Simulation summary

The neutral point defect Va_V in SrGeV₂O₈ [P3̄, No. 147] (36-site supercell) was studied in DD-RSH-CAM, where its calculated maximum bandgap in the neighbourhood of the Fermi energy equals 4.324 eV, its calculated electronic gap between occupied and empty levels equals 4.324 eV, its cell spin magnetic moment equals 1 Bohr magnetons and its highest spin magnetic moment among all atomic sites equals 0.771 Bohr magnetons.

4H-Ge was studied in HSE06 hybrid DFT, where its calculated maximum bandgap in the neighbourhood of the Fermi energy equals 0.649 eV and its calculated electronic gap between occupied and empty levels equals 0.649 eV.

Within HSE06 hybrid DFT, the indium gallium antimonide In₆GaSb₇ [P1, No. 1] is found to have a calculated maximum bandgap in the neighbourhood of the Fermi energy of 0.281 eV and a calculated electronic gap between occupied and empty levels of 0.281 eV.

In the lab, TiO2 (Pbcn) shows a band gap of 3.18 eV (powder, nanostructure, valence-loss EELS and UV-VIS diffuse reflectance). Within HSE03, α-PbO2-type TiO₂ is found to have a calculated maximum bandgap in the neighbourhood of the Fermi energy of 3.978 eV and a calculated electronic gap between occupied and empty levels of 3.978 eV.

orthorhombic perovskite LaYO₃ was studied in HSE06 hybrid DFT, where its calculated maximum bandgap in the neighbourhood of the Fermi energy equals 6.330 eV and its calculated electronic gap between occupied and empty levels equals 6.330 eV.

As measured, Mg2GeO4 (spinel, Fd-3m) has an optical gap of 5.1 eV (film, spectroscopic ellipsometry). Ti substituting for Ge in Mg2GeO4 [I41/amd] (1 in 4) was studied in HSE06 hybrid DFT, where its calculated maximum bandgap in the neighbourhood of the Fermi energy equals 5.582 eV and its calculated electronic gap between occupied and empty levels equals 5.582 eV.

Within r²SCAN0, CdZnSi₂As₄ [I4̄, No. 82] is found to have a calculated maximum bandgap in the neighbourhood of the Fermi energy of 2.709 eV and a calculated electronic gap between occupied and empty levels of 2.709 eV.

The point defect Mo_Ti in tetragonal Mg₂TiO₄ (1-in-4 replacement) was studied in HSE06 hybrid DFT, where its calculated maximum bandgap in the neighbourhood of the Fermi energy equals 2.397 eV, its calculated electronic gap between occupied and empty levels equals 1.938 eV, its cell spin magnetic moment equals 2 Bohr magnetons and its highest spin magnetic moment among all atomic sites equals 1.661 Bohr magnetons.

Within AK13, Sr₂YAsO₆ [R3̄, No. 148] is found to have a calculated maximum bandgap in the neighbourhood of the Fermi energy of 4.477 eV and a calculated electronic gap between occupied and empty levels of 4.477 eV.

The point defect In_Ca (site 3 of 3) in breyite (CaSiO₃) [P1̄, No. 2] (1-in-6 replacement) was studied in r²SCAN+D3(BJ)-ATM, where its calculated maximum bandgap in the neighbourhood of the Fermi energy equals 2.481 eV and its calculated electronic gap between occupied and empty levels equals 0.677 eV.

Within HSE06 hybrid DFT, the neutral point defect W_Te (site 2 of 2) in W₂SSeTe₂ [P3m1, No. 156] (24-site supercell) is found to have a calculated maximum bandgap in the neighbourhood of the Fermi energy of 0.436 eV and a calculated electronic gap between occupied and empty levels of 0.000 eV.

Within HSE06 hybrid DFT, the point defect Ce_Th in calcium lanthanum thorium nitride CaLa₂ThN₄ [I4/mmm, No. 139] (1-in-4 replacement) is found to have a calculated maximum bandgap in the neighbourhood of the Fermi energy of 1.128 eV and a calculated electronic gap between occupied and empty levels of 1.128 eV.